When cubic Laves phase Zn$_2$Zr (uniaxially strained by -2% along [001]) is calculated with GGA-PBEsol, the DOS within ~0.2 eV of E$_F$ is 1.217 states/eV per atom, the directionally averaged bare plasma frequency is 3.815 eV, the basal-plane Drude plasma energy ħω_p is 3.834 eV, the unscreened plasma frequency along c is 3.777 eV, the directionally averaged resistivity–mean free path product is 9.700 10⁻¹⁶ Ω m² and the basal-plane ρλ is 9.521 10⁻¹⁶ Ω m².
When B11 AgZr (#129) is calculated with DFT-LDA, the DOS within ~0.2 eV of E$_F$ is 0.540 states/eV per atom and the mean magnitude of the group velocity on the Fermi surface is 5.173 10⁵ m/s.
When trigonal Ga$_2$BaH$_2$ (#164) is calculated with GGA-PBE, the DOS within ~0.2 eV of E$_F$ is 0.059 states/eV per atom.
We ran r²SCAN on tetragonal MoTiC (#109) and found that its DOS within ~0.2 eV of E$_F$ is 0.621 states/eV per atom, its shear modulus (VRH average) is 73.81 GPa, its modulus of elasticity (Hill average) is 197.5 GPa, its C11 is 434.3 GPa, its C12 is 141.6 GPa and its C13 is 112.2 GPa.
We ran r²SCAN on bcc metallic lithium (under biaxial strain of -1.5% in the (001) plane) and found that its DOS within ~0.2 eV of E$_F$ is 0.439 states/eV per atom, its mean magnitude of the group velocity on the Fermi surface is 9.278 10⁵ m/s, its directionally averaged bare plasma frequency is 6.970 eV, its basal-plane Drude plasma energy ħω_p is 6.983 eV, its unscreened plasma frequency along c is 6.944 eV and its directionally averaged resistivity–mean free path product is 9.634 10⁻¹⁶ Ω m². As measured, unstrained Li (Im-3m) has a plasma energy of 6.4 eV (by fitting optical data) and a plasma energy of 6.4 eV (Drude fit to optical data).
When cubic Laves phase W$_2$Hf (uniaxially strained by -1% along [111]) is calculated with GGA-PBE, the DOS within ~0.2 eV of E$_F$ is 0.433 states/eV per atom, the energy relative to the unstrained structure is 1.557 meV/atom and the uniaxial stress (+ tensile, − compressive) is -2.715 GPa.
We ran DFT-LDA on rock-salt TaC (Fm-3m) (+1.6% biaxial strain in the (001) plane) and found that its DOS within ~0.2 eV of E$_F$ is 0.321 states/eV per atom, its mean magnitude of the group velocity on the Fermi surface is 9.394 10⁵ m/s, its directionally averaged bare plasma frequency is 8.171 eV, its basal-plane Drude plasma energy ħω_p is 8.142 eV, its unscreened plasma frequency along c is 8.228 eV and its directionally averaged resistivity–mean free path product is 7.002 10⁻¹⁶ Ω m². As measured, unstrained TaC (Fm-3m) has a plasma energy of 7.9 eV (fit to optical phase data).
We ran PW91 on rock-salt ScAs (Fm-3m) (at 8 GPa) and found that its DOS within ~0.2 eV of E$_F$ is 0.129 states/eV per atom.